First-principles data

At the DFT-PBE level, the Pd_Ni defect in orthorhombic NiCuZn2 [Pmmm] (-2.4% (010) epitaxial strain ({001} in tetragonal indexing), dopant fraction 1/8) shows a ΔE_sub of -0.44 eV.

Experimentally, PdSeS (alloy, Pbca) has a band gap of 0.65 eV. According to DFT-HSE06, orthorhombic PdSeS [Pca21] (remark: doubtful: the result may owe much to the strain of another method's geometry) has a calculated minimum direct band gap of 1.087 eV.

According to DFT-r2SCAN, the Ge_Sb defect in orthorhombic Mg3AsSb [Pmm2] (x_Ge = 12.5%) has a lattice parameter along the a axis of 4.316 Å, a b-axis lattice constant of 4.612 Å, a c-axis lattice parameter of 6.524 Å, an average distance from the dopant site to its 6 nearest neighbors of 2.689 Å and a change in average atomic volume of -1.368 %.

When SiC (P63mc) is measured, the formation enthalpy is -66.6 kJ/mol (4H). At the DFT (LDA) level, 4H-silicon carbide [P63mc] (remark: doubtful: it includes the strain energy of another functional's geometry) shows an E_form of -0.25 eV per atom.

In the lab, AlN (F-43m) shows a smallest direct gap of 5.93 eV (film, spectroscopic ellipsometry). At the HSE06@PBE level, cubic aluminum nitride [F-43m] shows a calculated minimum direct band gap of 5.746 eV.

At the LAK level, the Pb_Ba defect (site 3 of 3) in hexagonal Ba4Nb2O9 [P63/m] (1-in-8 replacement) (remark: doubtful: it includes the strain energy of another functional's geometry) shows a ΔE_sub of 3.67 eV.

At the DFT-r2SCAN level, the (11-20) facet of rhombohedral ordered ZnS0.4Te0.6 [R3m] (thickness t = 4.1 Å) shows a γ_surf of 0.22 J m-2.

According to DFT-PBEsol, the (100) facet of monoclinic CuAl6 [C2/m] (thickness t = 11.2 Å) has a γ_surf of 1.09 J m-2.

According to DFT-r2SCAN, In [Im-3m] has a D(E) averaged from about 0.2 eV below to about 0.2 eV above EF of 0.455 states/eV per atom and an average electron speed at the Fermi level of 15.39 10⁵ m/s.

At the PET-MAD-S 1.6+D3(BJ) (machine-learned potential) level, the (0001) facet of α-gallium oxide (thickness t = 9.0 Å) shows a γ_surf of 1.45 J m-2.

Experiment gives SiO2 (phase not stated) an electron affinity of 0.9 eV. According to DFT (LDA), the (0001) facet of α-quartz silica (thickness t = 9.1 Å) has an E_vac − E_CBM of 4.99 eV.

According to DFT-PBE, the neutral Ba_Zr defect in orthorhombic barium zirconate [Cmmm] ((110) biaxial strain ε = +0.8%, 30-atom cell, relative to the pure elements) has an energy of formation of 9.19 eV.

According to DFT (LDA), a sheet of SnPtSSe3 [Pm] (2 layers) (remark: doubtful) has an E_vac − E_CBM of 4.80 eV.

According to RPBE+D3, monoclinic ordered Mg0.5Cd0.5ClBr [Cm] (remark: doubtful: it includes the strain energy of another functional's geometry) has an E_form of -1.41 eV per atom.

At the DFT-HSE06 level, a (11-20) film of In2SbBi (about 7 Å thick ({110} on the underlying cubic axes)) shows an ionisation energy of 4.67 eV.

At the DFT-PBEsol level, trigonal Si2CGe [P3m1] shows a D(E) averaged from about 0.2 eV below to about 0.2 eV above EF of 0.234 states/eV per atom.